Calculated properties

formula	symmetry	case	functional	remark	result	measured
Ni	Fm-3m	-	DFT-PBE	-	volume per atom 10.9 Å³ per atom	volume = 10.94 Å³/atom (293 K, diffraction)
CoB	Pnma	-	DFT-r2SCAN	-	melting point 1876 K	melting point = 1460 °C (orthorhombic)
ordered In0.5Al0.5P0.5Sb0.5	Pmm2	-	DFT-PBE	-	calculated VBM–CBM gap 0.16 eV	-
Ni2Li3Na11O9	P1	-	PBE+U	-	magnetic moment 0.16 μ_B/atom	-
BaSeO3	P21/m	-	DFT-PBEsol	-	mean bond length between the Ba site and its 7 nearest neighbours 2.785 Å	-
antiperovskite SnSr3O	Pm-3m	-	DFT-r2SCAN	-	Hill shear modulus 39.69 GPa; VRH-averaged elastic modulus E 93.67 GPa; C11 97.07 GPa; C12 24.63 GPa; C44 42.19 GPa	-
Ni8Ge3Si5	Cm	-2.4% uniaxial strain along [010]	DFT-PBEsol	-	D(E) averaged from about 0.4 eV below to about 0.4 eV above EF 0.294 states/eV per atom; energy difference ΔE with respect to the unstrained lattice 2.480 meV/atom; tension-positive uniaxial stress -1.906 GPa	-
orthorhombic MgSiN2	Pna21	+1% uniaxial strain along [100]	DFT-PBE	-	a-axis length 5.362 Å; lattice constant b 6.467 Å; unit cell dimension c 5.023 Å; ρ_calc 3.066 g/cm³; average nearest-neighbor distance ⟨dNN⟩ 1.837 Å; minimum distance from Mg to its nearest neighbors 2.084 Å	MgSiN2 (Pna21): a = 5.271, b = 6.469, c = 4.984 Å (10 K, time-of-flight neutron powder diffraction, on the paper's own axes); unstrained MgSiN2 (Pna21): density = 3140 kg/m³ (ceramic, 300 K)
Ti2TaVSi4	Pmmm	-	PET-OMat-S (machine-learned potential)	-	bulk modulus B0 150 GPa	-
CdSeO4	Cmcm	+2.25% uniaxial strain along [100]	DFT-PBE	-	distance from Cd to its farthest first-shell neighbor 2.395 Å; mean lateral strain ε_lat -0.904 %	-
CdMg3S3Te	P3m1	+1% biaxial strain in the (0001) plane	DFT-PBEsol	-	orientationally averaged effective hole mass (harmonic average) 0.464 mₑ; energy difference ΔE with respect to the unstrained lattice 1.198 meV/atom; average in-plane stress (tensile positive) 0.797 GPa	-
VTaS5	Pm	-	DFT-PBE	-	D(E) averaged from about 0.2 eV below to about 0.2 eV above EF 0.208 states/eV per atom	-
MoHfC	P3m1	-	DFT-PBE	-	a-axis length 3.138 Å; unit cell dimension c 5.007 Å; ρ_calc 11.14 g/cm³; average nearest-neighbor distance ⟨dNN⟩ 2.188 Å	-
ordered MgZnSi0.5Ge0.5O4	Imm2	-	DFT-PBEsol	-	volume per atom 9.9 Å³ per atom	-
double perovskite MoCaBa2O6	-	-	DFT (LDA)	-	E_f -3.22 eV atom⁻¹	-
WO2	-	ultrathin sheet	DFT-PBE	-	IP 6.34 eV	-
ordered Sn0.25Si0.25Ge0.5	I-42d	+1% uniaxial strain along [001]	DFT-PBE	without LO-TO splitting	highest optical phonon frequency at Γ 369 1/cm	-
ordered PbS0.5Se0.25Te0.25	R3m	-	DFT-HSE06	-	calculated VBM–CBM gap 0.83 eV	-
HfSi4C5	P3m1	-	PET-OMAD-S (machine-learned potential)	without LO-TO splitting	highest optical phonon frequency at Γ 913 1/cm	-
Zn2MgO3	Cm	-1.5% biaxial strain in the (001) plane	DFT-PBE	-	calculated VBM–CBM gap 1.77 eV	Zn2MgO3 (alloy, P63mc): band gap = 3.99 eV (film, optical transmission)
CHfSiO6	P1	+2% biaxial strain in the (100) plane	PET-OMat-S+D3(BJ) (machine-learned potential)	-	energy difference ΔE with respect to the unstrained lattice 7.080 meV/atom; average in-plane stress (tensile positive) 4.552 GPa	-
Fe3C2	I4/mmm	+1.5% biaxial strain in the (001) plane	MACE-MPA-0 (machine-learned potential)	-	energy difference ΔE with respect to the unstrained lattice 4.107 meV/atom; average in-plane stress (tensile positive) 4.668 GPa	-
Ge2Sb2SeTe4	Cm	-	DFT-PBEsol	-	a-axis length 13.15 Å; lattice constant b 5.937 Å; unit cell dimension c 9.347 Å; ρ_calc 6.246 g/cm³; average nearest-neighbor distance ⟨dNN⟩ 2.795 Å; conventional unit cell angle β 134.5 degrees	-
AlCoIrTa	P4mm	-	DFT-PBEsol	-	lowest zone-centre optic mode frequency (negative when imaginary) 122.6 1/cm	-
ordered Na0.5Li0.5BaBi	P-62m	-	DFT-PBE	-	a-axis length 8.552 Å; unit cell dimension c 10.25 Å; ρ_calc 5.543 g/cm³; average nearest-neighbor distance ⟨dNN⟩ 3.354 Å	-
ordered Ge1.5Si1.5N4	Pm	-0.5% biaxial strain in the (100) plane	DFT (LDA)	doubtful	electron effective mass 0.48 mₑ	-
RuZrSr2O6	I4/m	-4.5% biaxial strain in the (001) plane, other dimensions held	DFT-HSE06	-	magnetic moment 0.20 μ_B/atom	-
ZnPbMgS3	Imm2	-	DFT-PBE	-	calculated smallest valence-to-conduction band gap at the same k-point 1.754 eV	-
PtNbS4	P2/m	at 2 GPa	DFT-PBE	-	D(E) averaged from about 0.2 eV below to about 0.2 eV above EF 0.626 states/eV per atom	-
ordered Hf0.5Ti0.5Si2	Amm2	-1.5% biaxial strain in the (001) plane	PET-OMat-S (machine-learned potential)	-	energy difference ΔE with respect to the unstrained lattice 6.475 meV/atom; average in-plane stress (tensile positive) -4.609 GPa	-
Cd2AsCl	P-6m2	-	DFT-r2SCAN	-	calculated VBM–CBM gap 0.00 eV	-
nickeline (NiAs)	P63/mmc	-2.4% biaxial strain in the (0001) plane	DFT (LDA)	-	volume per atom 13.2 Å³ per atom	unstrained NiAs (P63/mmc): volume = 14.07 Å³/atom (diffraction)